[GW (G0W0@r²SCAN)] B2PAs in Cm: theoretical band gap Eg = 1.7 eV
[DFT-r2SCAN] CuGeF6 in P-1: heat of formation = -2.3 eV atom⁻¹
[GAM] copper aluminum diselenide in Cm, in the unit cell of CuAlS2 (remark: doubtful: the gap is so narrow that the bands may be crossed or inverted): theoretical band gap Eg = 0.1 eV [observed: unstrained CuAlSe2 (I-42d): band gap = 2.5 eV (optical absorption and thermoreflectance)]
[HSE06+D3] ZrPtS4 in P2/m, ε_[001] = +0.5%, uniaxial: average volume per atom = 21 Å3/atom
[SCAN] Ba2Ga2O5 in Imma (remark: doubtful): hole effective mass mh* harmonically averaged over directions = 1.885 m_0
[PBEsol+DMFT] Cu2MoCl6 in R-3, biaxial ε∥ = +1.5%, (0001) plane: maximum long-time d-shell magnetic moment in the paramagnetic phase = 2.186 μ_B, maximum equal-time d-shell moment = 2.601 μ_B
[DFT-r2SCAN] Fe3Co2Pd in P-3m1: D(E) averaged from about 0.2 eV below to about 0.2 eV above EF = 0.997 states/eV per atom, spin polarization near the Fermi level = -72.09 %, largest local spin magnetic moment μ_spin = 3.122 μ_B
[evGW0@PBEsol] Ba2BiTaO6 in C2/m, ε_[001] = -0.75%, uniaxial: theoretical band gap Eg = 3.6 eV [observed: Ba2BiTaO6 (R-3): band gap = 3.2 eV (film, 40 nm, optical absorption)]
[PBEsol+U] H8Ni3P2O12 in P21/c: largest local spin magnetic moment μ_spin = 1.834 μ_B
[DFT-HSE06] In3PAsSb in Pm, uniaxial ε_[100] = -3.6%, ε⊥ = 0: theoretical direct band gap = 0.401 eV, median energy of optical excitations = 4.090 eV
[r²SCAN+D3(BJ)] oxygen difluoride in Pnma, external pressure of 8 GPa (remark: doubtful): hole effective mass mh* harmonically averaged over directions = 3.283 m_0
[DFT-r2SCAN] Na2SnBrI3 in I4mm, external pressure of 3 GPa (remark: doubtful: the k-mesh, or the interpolation on it, may be too coarse): conduction-band effective mass = 0.10 m_0